crystal, space group, system, functional, remark, result, expt.
ordered GaSe₀.₇₅S₀.₂₅, #156, (0001) in-plane biaxial strain of -1%, PBE+D3(BJ), -, lattice constant a 3.700 Å; lattice parameter c 15.83 Å; ρ 4.847 g/cm³; mean NN distance 2.437 Å; d_min(Ga–first shell) 2.383 Å; first-shell Ga bond distance (max.) 2.462 Å, -
CoCu2Ni, Cmmm, -, revPBE, -, calculated electronic band gap 0.00 eV, -
WS2, R3m, at 3 GPa, PBE0@PBE, -, calculated electronic band gap 1.90 eV, "WS2 (3R, R3m) at ambient pressure: optical gap 2.07 eV"
Mo₃Nb₂, #12, uniaxial strain ε = -1% along [100], PBEsol, -, cell volume per atom 16.0 Å^3/atom, -
alpha-calcium dihydride, -, -, r2SCAN, doubtful: the result may have an error that comes from the set-up or the analysis, CBM effective mass 0.77 m_0, -
Al₅Ni, #167, -, EAM (force field), -, cell volume per atom 14.6 Å^3/atom, -
Bi2Sb2SeTe5, R3m, -, SevenNet-0+D3(BJ) (machine-learned potential), -, ΔH_f -0.23 eV per atom, -
B1 sodium fluoride, -, "(001) biaxial strain, ε_∥ = +2%, ε_⊥ = 0", PBE, -, energy relative to the unstrained structure 3.298 meV atom⁻¹; mean biaxial stress (tension positive) 1.957 GPa, -
HfYN₂, #123, -, PBE, doubtful: it includes the strain energy of another functional's geometry, ΔH_f -1.67 eV per atom, -
gold monosulfide, #225, -, MACE-MPA-0 (machine-learned potential), -, elastic-constant Debye temperature T_D 197.5 K, -
Ti₂SO, #44, uniaxial strain ε = -2% along [100], MACE-MPA-0 (machine-learned potential), -, cell volume per atom 13.4 Å^3/atom, -
PbGe2C, P3m1, at 4 GPa, LDA, -, mean density of states in a window of roughly ±0.2 eV centred on E_F 0.433 states/eV per atom; mean Fermi velocity ⟨v_F⟩ 7.611 10⁵ m/s, -
Ni2Cu3Al, Pm, +1.2% biaxial strain in the (001) plane, PBE, -, total magnetic moment per atom 0.09 μB/atom, -
L10 iron platinum, #123, under 10 GPa, WC, -, mean density of states in a window of roughly ±0.2 eV centred on E_F 0.638 states/eV per atom; mean Fermi velocity ⟨v_F⟩ 5.236 10⁵ m/s; spin polarization ratio near the Fermi energy -36.59 %; maximum atom-resolved spin moment 2.928 μ_B, "FePt (P4/mmm): ordered moment 2.8 μB (for Fe, by neutron diffraction, on a bulk sample)"
AlFeY₂O₆, #123, -, PBE, -, ρ 5.661 g/cm³; mean NN distance 2.015 Å; lattice constant a 3.729 Å; lattice parameter c 7.522 Å; mean distance between the yttrium site and the 12 closest atoms 2.645 Å, -
VNaO₂, #12, -, r2SCAN+rVV10, -, mean density of states in a window of roughly ±0.4 eV centred on E_F 0.399 states/eV per atom; maximum atom-resolved spin moment 1.752 μ_B, "ordered moment 0.98 μB (powder, for V)"
SiCO₄, #4, (001) in-plane biaxial strain of -2.4%, PBEsol, -, first-shell O bond distance (max.) 1.639 Å; perpendicular strain ε_⊥ along the (001) normal 1.331 %, -
VGaC₂, #186, -, PBEsol, -, harmonic mean of the directional hole effective masses 0.732 m_0, -
InGa2AlO6, Cm, -2% uniaxial strain along [001], PBE, -, CBM effective mass 0.25 m_0, -
SrCdSn2O6, R3, -, MACE-MPA-0 (machine-learned potential), -, cell volume per atom 14.4 Å^3/atom, -
EuCd2As2, P-3m1, -, LDA, doubtful, mean density of states in a window of roughly ±0.2 eV centred on E_F 0.269 states/eV per atom; spin polarization ratio near the Fermi energy 82.58 %, -
AuLi2AsO4, P-42m, -, PBEsol, -, calculated electronic band gap 0.22 eV, -
monoclinic zirconium oxide, -, -, PBEsol, -, cell volume per atom 11.6 Å^3/atom, volume 11.88 Å³/atom (diffraction)
ordered GaTe₀.₅Se₀.₅, #187, (0001) in-plane biaxial strain of -3%, PBE+D3(BJ), -, harmonic mean of the directional hole effective masses 0.238 m_0; energy relative to the unstrained structure 16.40 meV atom⁻¹; mean biaxial stress (tension positive) -3.272 GPa, -
W3Re, R-3m, on the lattice of W3Mn, LDA, -, mean NN distance 2.641 Å; mean distance between the rhenium site and the 8 closest atoms 2.647 Å, -
MoHfTi₂C₄, #10, uniaxial strain ε = +1.2% along [001], PET-OMat-S (machine-learned potential), -, "energy relative to the unstrained structure 2.120 meV atom⁻¹; σ (uniaxial, tension positive) 5.209 GPa", -
Co₆NbTi, #123, -, LDA, doubtful, ΔH_f -0.33 eV per atom, -
TaWTe4, -, "sheet, +1% biaxial strain in its plane", PET-OMat-S (machine-learned potential), -, energy relative to the unstrained structure 1.738 meV atom⁻¹; mean normal membrane stress (tension positive) 0.718 N/m, -
TiSiCSn, #160, -, rev-vdW-DF2, -, ΔH_f 0.29 eV per atom, -
Sn₃Hg₃Ni₄, #10, (001) in-plane biaxial strain of +1.5%, PBE, -, lattice constant a 5.458 Å; length of lattice vector b 4.516 Å; lattice parameter c 7.596 Å; ρ 10.58 g/cm³; mean NN distance 2.684 Å; d_min(Ni–first shell) 2.661 Å, -
Sn₄Pt₃PdTi₄, #215, -, r2SCAN, -, lattice constant a 6.189 Å; ρ 9.512 g/cm³; mean NN distance 2.664 Å; d_min(Ti–first shell) 2.672 Å; first-shell Ti bond distance (max.) 2.704 Å, -
Zn₂HgBeTe₄, #6, (001) in-plane biaxial strain of +4.5%, PBEsol, -, energy relative to the unstrained structure 29.48 meV atom⁻¹; mean biaxial stress (tension positive) 3.625 GPa, -